Simulation summary

DFT-HSE06 gives Si$_{2}$GeO$_{6}$ (space group C222) a calculated energy band gap of 6.54 eV.

When RuSb2 (Pnnm) is measured, the formation enthalpy is -50.39 kJ/mol (powder, high-temperature direct synthesis calorimetry). DFT-PBEsol predicts that marcasite-type RuSb$_{2}$ (remark: doubtful: it includes the strain energy of another functional's geometry) has a formation energy of -0.24 eV/atom.

DFT (LDA) predicts that RbAuO (110) (space group I4/mmm) (film 20.9 angstroms in thickness) has a calculated minimum direct energy gap of 1.499 eV.

DFT-r2SCAN predicts that Na$_{2}$ZnHfO$_{4}$ (010) (space group C2/m) (film 4.7 angstroms in thickness) has an EA of 2.49 eV.

MACE-MPA-0 (machine-learned potential) predicts that a neutral phosphorus-on-arsenic antisite defect (site 3 of 3) in ordered GaAs$_{0.75}$P$_{0.25}$ (space group Cm) (32-atom host supercell, chemical potentials taken from the elemental phases) has a defect formation enthalpy ΔH$_{f}$ of -0.13 eV.

DFT (LDA) predicts that a neutral missing aluminum atom (site 2 of 2) in Al$_{4}$TaNb$_{3}$O$_{16}$ (space group Immm) (24-atom host supercell) (remark: doubtful: the moment doesn't fit the electron count, so bands are partly filled on this k-mesh) has a calculated largest spacing between adjacent energy levels near the Fermi level of 1.587 eV and a calculated gap between the highest occupied and lowest unoccupied levels of 0.000 eV.

SevenNet-l3i5 (machine-learned potential) predicts that TiNbO$_{4}$ (space group P$\bar{4}$2$_{1}$m) has a mean atomic volume of 11.5 Å³ per atom.

DFT-PBE predicts that a (001) film of GdN (about 10 Å thick, with Y for the outermost Gd) has an average nearest-neighbor distance of 2.344 angstrom, a thickness excluding van der Waals radii of 7.285 angstrom and a distance from a substituent to the closest unsubstituted atom of the slab of 2.338 angstrom.

Experimentally, ScAlO3 (perovskite, Pnma) has a shear modulus of 140 GPa (isotropic aggregate). SevenNet-l3i5 (machine-learned potential) predicts that ScAlO$_{3}$ (space group R3c) has a Hill-averaged shear modulus G$_{H}$ of 95.96 GPa, a Hill-averaged Young's modulus of 245.4 GPa, a stiffness matrix element C11 of 356.6 GPa, a stiffness matrix element C12 of 164.0 GPa, a stiffness matrix element C13 of 102.9 GPa and a stiffness matrix element C33 of 254.6 GPa.

DFT-r2SCAN gives Li$_{2}$SbNbO$_{6}$ (space group R$\bar{3}$) a calculated largest spacing between adjacent energy levels near the Fermi level of 3.242 eV and a calculated gap between the highest occupied and lowest unoccupied levels of 3.242 eV.

DFT (LDA) gives Si$_{12}$CN$_{15}$ (space group P3) a largest single-site spin moment (m$_{max}$) of 0.520 μB.

PBE+D3(BJ) gives a neutral antimony-on-indium antisite defect in InSbTe$_{3}$ (space group P$\bar{1}$) (30-atom host supercell, chemical potentials taken from the elemental phases) (remark: doubtful: it includes the strain energy of another functional's geometry) a defect formation enthalpy ΔH$_{f}$ of 0.53 eV.